Within DFT (LDA), GeSn3O8 (P2/m) is found to have a calculated largest energy gap near the Fermi level of 0.629 eV and a calculated energy gap between occupied and unoccupied states of 0.629 eV.
D023 zirconium trialuminide (I4/mmm) was studied in rSCAN, where its electronic density of states near the Fermi level (within about 0.4 eV) equals 0.254 states/eV per atom.
A (001)-oriented surface of CrB-type nickel monoboride (film thickness 5.9 Å) was studied in DFT (LDA), where its electronic density of states near the Fermi level (within about 0.2 eV) equals 0.312 states/eV per atom.
Within r²SCAN+D3(BJ)-ATM, the (100) surface of KNa2AsO4 (I-42m) (14.3 Å film) (remark: doubtful: it includes the strain energy of another functional's geometry) is found to have a surface energy σ of 0.7 J/m².
A (110)-oriented surface of TiTaRu2 (P4/mmm) (film thickness 8.7 Å) was studied in DFT-r2SCAN (remark: doubtful: it includes the strain energy of another functional's geometry), where its surface energy σ equals 2.3 J/m².
Within DFT-r2SCAN, orthorhombic Ag3Sn is found to have a calculated E_g of 0.0 eV. In experiments on it, the band gap is 0 eV (a metal, no gap).
A neutral H interstitial in W (Im-3m) (32-atom cell) was studied in DFT-PBEsol, where its maximum host-atom displacement equals 0.065 Å.
Within DFT-PBEsol, MgMo4Al (C2/m) is found to have an electronic density of states near the Fermi level (within about 0.4 eV) of 0.780 states/eV per atom.
The point defect C_i^0 in molybdenum(IV) telluride (P2_1/m) (pure-element reservoirs, 24-atom supercell) was studied in MACE-MPA-0 (machine-learned potential) (remark: doubtful: it includes the strain energy of another functional's geometry), where its E_form equals 2.1 eV.
A (110)-oriented surface of body-centered cubic molybdenum (film thickness 4.5 Å) was studied in LDA (VWN) (remark: doubtful: it includes the strain energy of another functional's geometry), where its surface energy σ equals 3.1 J/m². In experiments on Mo (Im-3m), the mean surface energy is 2.6 J/m².
Within PBE+D4, a (100)-oriented surface of sodium aurate (C2/m) (film thickness 8.9 Å) (remark: doubtful: it includes the strain energy of another functional's geometry) is found to have a surface energy σ of 0.4 J/m².
Within HSE06@PBE, the point defect V_Se^0 in beta-indium(II) selenide (P6_3/mmc) (32 atoms/cell) (remark: doubtful) is found to have a calculated largest energy gap near the Fermi level of 0.769 eV. In experiments on undoped InSe (P63/mmc), the band gap is 1.28 eV.
KRbZrF6 (P-3m1) was studied in DFT-PBEsol, where its calculated E_g equals 6.9 eV.
The (111) surface of Al3Zn (Pm-3m) (7.0 Å film) was studied in DFT-PBEsol (remark: doubtful: it includes the strain energy of another functional's geometry), where its surface energy σ equals 0.9 J/m².
A free-standing 2D crystal of Sn2SSe was studied in DFT-HSE06 (remark: doubtful: the step to a band edge, which was taken from another method's bands, may not hold here), where its E_vac − E_CBM equals 3.0 eV.
Within DFT (LDA), Co6PdPtSi8 (R3) is found to have a calculated E_g of 0.0 eV.
W2MoSi6 (Fmmm) was studied in rVV10 (remark: doubtful), where its electronic density of states near the Fermi level (within about 0.2 eV) equals 0.081 states/eV per atom.
A (100)-oriented surface of TiWO4 (I-4m2) (film thickness 7.8 Å) was studied in AM05, where its WF equals 3.6 eV.
The (110) surface of B2 NiAl (Pm-3m) (8.2 Å film) was studied in PW91, where its WF equals 4.8 eV. When it is measured, the work function is 4.8 eV (single crystal, (110) face).
TeSe (P4/mmm) was studied in PBE+D4, where its volume per atom equals 27 A^3/atom.
Within rVV10, a free-standing 2D crystal of HfZrS3Te (Cm) (1-layer-thick film) is found to have an electronic density of states near the Fermi level (within about 0.2 eV) of 0.134 states/eV per atom.
Within PET-OMat-S (machine-learned potential), Rb4MoSeS3 (R3m) is found to have a formation energy of -0.9 eV atom⁻¹.
Within DFT-PBEsol, AlGaPAs (Pmm2) is found to have a calculated largest energy gap near the Fermi level of 1.121 eV and a calculated energy gap between occupied and unoccupied states of 1.121 eV.
Within DFT-PBE, the point defect Al_Sn (site 3 of 4) in Sn4SiGeN8 (Pm) (doped with 25% aluminum) is found to have a lattice parameter a of 8.318 Å, a lattice parameter b of 3.243 Å, a lattice parameter c of 8.486 Å, a mean dopant–neighbour distance over the 4 closest atoms of 1.903 Å and a ΔV_atom/V_atom of -5.111 %.